* AlO6Sc2Y (R-3, #148): SevenNet-0 (machine-learned potential) average volume per atom 12 Å³/atom
* In4Ni3Sn (P4mm, #99), +0.75% strain applied along the [110] axis: SevenNet-0 (machine-learned potential) average volume per atom 19 Å³/atom
* Pt2S7Se3Sn3 (P3m1, #156): HSE06+D3 average volume per atom 22 Å³/atom
* Mg3Hg2ZnTe6 (Cm): r2SCAN average volume per atom 33 Å³/atom
* GeSi7C2 (R3m), -1% biaxial strain in the (11-20) plane: PBEsol average volume per atom 16 Å³/atom
* Al4Co5Ti (P4/mmm, #123), +3% strain applied along the [110] axis: SevenNet-l3i5 (machine-learned potential) average volume per atom 12 Å³/atom
* AgGa2InSc4 (R-3m, #166), under 12 GPa pressure: MACE-MPA-0 (machine-learned potential) average volume per atom 18 Å³/atom
* Cd5HgS3Se2Te (Cm, #8), -1.6% (001) biaxial strain: Stillinger-Weber (force field) average volume per atom 27 Å³/atom
* AlCu3Nb (Cmcm, #63), -1.5% strain applied along the [001] axis: PBEsol average volume per atom 13 Å³/atom
* Ba4PdPt (C2/m, #12): r²SCAN+rVV10 average volume per atom 45 Å³/atom
* wurtzite CdS (P63mc, #186), -2% (10-10) biaxial strain: MACE-MPA-0 (machine-learned potential) average volume per atom 26 Å³/atom; vs experiment: unstrained CdS (P63mc): volume 25.12 Å³/atom (diffraction)
* B2FeHfIr (I-4m2, #119): HISS average volume per atom 11 Å³/atom
* Co3Ir3Mo2 (Pm, #6), +1% strain applied along the [100] axis: PBEsol average volume per atom 13 Å³/atom
* Ag2Al5Cu (Cmmm, #65), -2.25% (010) biaxial strain: r2SCAN average volume per atom 15 Å³/atom
* ordered Hf0.75Ti0.25P (P-3m1, #164): PET-OMAD-S (machine-learned potential) average volume per atom 17 Å³/atom
* A15 Zr3Au (Pm-3n): PBEsol average volume per atom 20 Å³/atom; vs experiment: volume 20.64 Å³/atom (diffraction)